compound & space group & case & lab value & functional & remark & maximum zone-center phonon frequency (no LO-TO splitting) [cm^-1] \\
\hline
W3Rh5 & Amm2 & - & - & GGA-PBEsol & without LO-TO splitting & 249 \\
ZnS & P3m1 & -1.5% biaxial strain in the (10-10) plane, other dimensions held & unstrained ZnS (F-43m): highest zone-centre phonon = 277.5 cm⁻¹ (16 K, Raman scattering) & GGA-PBEsol & without LO-TO splitting & 353 \\